rhombohedral CuCo3VTa (R3m) by SOGGA11 => volume 12.9 Å3/atom
monoclinic InAuNi4 (C2/m) by BEEF-vdW => volume 13.8 Å3/atom
monoclinic Fe3CdN4 (Pc) by GGA-PBEsol => volume 10.4 Å3/atom
NbCoNi2Al4 (P4/mmm) by PET-OMat-S (machine-learned potential) => volume 13.3 Å3/atom
orthorhombic GaAl2Zn3Ir6 (Cmmm) by PET-OMat-S (machine-learned potential) => volume 13.9 Å3/atom
monoclinic Cd6S2SeTe3 (Cm), -1% (001) biaxial strain by MS2 => volume 30.0 Å3/atom
Mo2CuAl2Ga (I4/mmm) by GGA-PBEsol => volume 14.7 Å3/atom
Ti2V4MoWGe4 (Cm) by GGA-PBEsol => volume 14.6 Å3/atom
monoclinic TaMnSe3 (P21/m) by r2SCAN+rVV10 (remark: doubtful: it relaxed to a cell whose proportions differ from the given one's by over 8%) => volume 20.7 Å3/atom
rhombohedral HfBi2CaO6 (R3) by r²SCAN => volume 14.9 Å3/atom
YCoGa5 (P4/mmm) by GGA-PBEsol => volume 16.6 Å3/atom
Ag2GeSiTe4 (Fmm2) by MACE-MPA-0 (machine-learned potential) => volume 32.5 Å3/atom
trigonal Sn2Hf2S7Se (P3m1) by HSE06+D3 => volume 23.5 Å3/atom
tetragonal Pd12V2TiHf (I4/mmm) by MACE-MPA-0 (machine-learned potential) => volume 15.3 Å3/atom
orthorhombic Cu4Ag3Co (Pmm2) by GGA-PBEsol => volume 13.3 Å3/atom
monoclinic C4H6S (C2/c) by LDA => volume 9.1 Å3/atom
tetragonal Ni3Pd3GeSi5 (P4mm) by r2SCAN-L => volume 13.3 Å3/atom
monoclinic C18H10Cl2N2O4 (P21/c), at 3 GPa by r2SCAN+D3(BJ) => volume 8.8 Å3/atom [expt.: C18H10Cl2N2O4 (P21/c) at ambient pressure: volume 10.73 Å³/atom (305 K, diffraction)]
HfZr5GaSb2 (Amm2), -1% biaxial strain in the (001) plane by GGA-PBEsol => volume 20.9 Å3/atom
Mg2LaSmCu4 (P-6m2), -0.5% uniaxial strain along [0001] by GGA-PBEsol => volume 19.5 Å3/atom
monoclinic In4MgLiSr6 (C2/m), -0.5% [100] uniaxial strain by HSE => volume 34.6 Å3/atom
Al3B3Sb4As2 (P3m1), -2.4% biaxial strain in the (0001) plane by r2SCAN+SOC => volume 21.0 Å3/atom
trigonal Al2TaTi3C2 (P3m1), -0.75% (10-10) biaxial strain by GGA-PBEsol => volume 13.6 Å3/atom
orthorhombic C12H14Ru (P212121), at 1.5 GPa by rVV10 => volume 7.8 Å3/atom [expt.: C12H14Ru (P212121) at ambient pressure: volume 8.68 Å³/atom (100 K, diffraction)]
inverse perovskite SnCa3O, +1.5% (110) biaxial strain by PBE0 => volume 23.1 Å3/atom [expt.: unstrained SnCa3O (Pm-3m): volume 22.59 Å³/atom (diffraction)]
Cd2Zn3S3Te2 (R3m) by GGA-PBEsol => volume 24.8 Å3/atom
orthorhombic GaIn2BP4 (Aem2) by GGA-PBEsol => volume 19.9 Å3/atom
orthorhombic S (Pnnm) by PET-OMat-S+D3(BJ) (machine-learned potential) => volume 25.1 Å3/atom [expt.: volume 26.05 Å³/atom (diffraction)]
K3Rb3H4Cl2 (C2) by PET-MAD-S 1.6 (machine-learned potential) => volume 28.2 Å3/atom
C5H7N11O6 (P-1), at 0.5 GPa by rVV10 => volume 9.6 Å3/atom [expt.: C5H7N11O6 (P-1) at ambient pressure: volume 9.97 Å³/atom (150 K, diffraction)]
rhombohedral Cu4AgIr2 (R3m) by r²SCAN => volume 13.3 Å3/atom
rhombohedral Li3Mg4Ge (R-3m) by rMS-RPBEl => volume 19.8 Å3/atom